CePtSi in P63/mmc / SevenNet-0 (machine-learned potential) / C44: 24.55 GPa / Voigt-Reuss-Hill Poisson ratio ν_VRH: 0.406 / isotropic aggregate VP: 3.790 km s⁻¹ / shear sound speed (polycrystalline): 1.507 km s⁻¹ / Debye temperature from elastic constants: 185.2 K
delta2-molybdenum mononitride, 1.5 GPa / r2SCAN / calculated Eg: 0.00 eV; vs measured: MoN (P63mc) at ambient pressure: band gap 0 eV (a metal, no gap)
tetragonal Ru2Al3 in I4/mmm, -0.75% [100] uniaxial strain / r2SCAN (remark: doubtful: the average over energy may be far from the value at the Fermi level itself, and can even change the other way) / density of states N(E) averaged over approximately EF ± 0.2 eV: 0.234 states/eV per atom
orthorhombic KAlSeTe in P2221 / HSE06 / calculated Eg: 3.05 eV
trigonal B6PBi3Sb2 in P3m1, +2.4% [1-100] uniaxial strain / PBEsol / average volume per atom: 18.3 Å^3/atom
trigonal FeAu3C6N6 in P-31m / WC (remark: doubtful: it includes the strain energy of another functional's geometry) / formation energy: 0.49 eV per atom
orthorhombic BaAg2SiO3Se in Cmm2 / DD-RSH-CAM / calculated Eg: 2.11 eV
trigonal SnHfMoS6 in P3m1, 2 GPa / rev-vdW-DF2 / average volume per atom: 20.1 Å^3/atom
C7H6FN3O4S2 in P1 / SevenNet-l3i5+D3(BJ) (machine-learned potential) / average volume per atom: 10.7 Å^3/atom
rhombohedral ordered Cd0.75Hg0.25S in R3m, +2% isotropic strain within the (11-20) plane / LDA (remark: doubtful: the gap is so narrow that the bands may be crossed or inverted) / calculated Eg: 0.13 eV
TiMoCo6 in P-6m2 / AM05 / density of states N(E) averaged over approximately EF ± 0.2 eV: 0.970 states/eV per atom
tetragonal Zr3Pd4Sb2As2 in I-42m / r2SCAN / direction-averaged hole mass mh (harmonic mean): 0.403 m_0
Cu4In2Al2S6TeSe in P1 / r2SCAN / direction-averaged hole mass mh (harmonic mean): 0.489 m_0
cubic CrRu3 in Pm-3m, +0.8% [001] uniaxial strain / PBEsol / density of states N(E) averaged over approximately EF ± 0.2 eV: 1.060 states/eV per atom / mean Fermi velocity ⟨vF⟩: 4.425 10⁵ m/s / energy difference ΔE with respect to the unstrained lattice: 0.877 meV atom⁻¹ / uniaxial stress (tension positive): 2.546 GPa
monoclinic BaAs2O6 in C2/c / r2SCAN / electron effective mass m*: 0.50 m_0
YRu2Cd3 in P6/mmm, at 20 GPa / SG4 / density of states N(E) averaged over approximately EF ± 0.2 eV: 0.834 states/eV per atom